cubic NaAlSiO4 (P213, #198) | DFT-HSE06 | calculated Eg (direct) 6.41 eV
Cs2BeF4 (Pnma) | DFT-HSE06 | calculated Eg (direct) 9.35 eV | calculated electronic band gap Eg with SOC included 9.24 eV
monoclinic SnW2O8 (P2/c, #13) | DFT-HSE06 | calculated Eg (direct) 4.43 eV | calculated electronic band gap Eg with SOC included 4.34 eV | crystal density 7.53 g/cm^3 | signed distance to the hull of all other phases (positive above) 81 meV per atom
monoclinic Y2W2O7 (Cm, #8) | DFT-HSE06 | calculated Eg (direct) 0.92 eV
monoclinic CsCuPdSe5 (P21/m, #11) | DFT-HSE06 | calculated Eg (direct) 1.82 eV
Dy3CrO6 (R-3) | DFT-HSE06 (remark: 4f levels left out) | calculated Eg (direct) 5.03 eV
triclinic In5SnSb3Te (P1, #1) | DFT-HSE06 | calculated Eg (direct) 0.30 eV
CdGaAl3Sb4Se (R3m) | DFT-HSE06 | calculated Eg (direct) 1.32 eV
LiCa3RuO6 (R-3c) | DFT-HSE06 | calculated Eg (direct) 2.85 eV
pyroxene SrMnGe2O6 | r2SCAN+U | calculated Eg (direct) 1.98 eV | calculated electronic band gap Eg with SOC included 1.97 eV [lab value: band gap 3.39 eV (powder, diffuse reflectance)]
tetragonal MgGa2Te4 (I-4, #82) | DFT-HSE06 | calculated Eg (direct) 2.37 eV | calculated electronic band gap Eg with SOC included 1.96 eV
rhombohedral MgTiN2 (R-3m, #166) | DFT-r2SCAN | calculated Eg (direct) 1.72 eV
hexagonal elpasolite Cs2NaGaF6 | DFT-HSE06 | calculated Eg (direct) 8.82 eV
monoclinic Cs2GeSe4 (C2/m, #12) | DFT-HSE06 | calculated Eg (direct) 2.66 eV | calculated electronic band gap Eg with SOC included 2.54 eV
CdZn3Se4 (P-43m) | DFT-HSE06 | calculated Eg (direct) 2.16 eV | calculated electronic band gap Eg with SOC included 2.02 eV [lab value: CdZn3Se4 (alloy, F-43m): band gap 2.46 eV (film, 15 K, photoluminescence)]
tetragonal HgBeS2 (I-42d, #122) | DFT-HSE06 | calculated Eg (direct) 2.49 eV | calculated electronic band gap Eg with SOC included 2.49 eV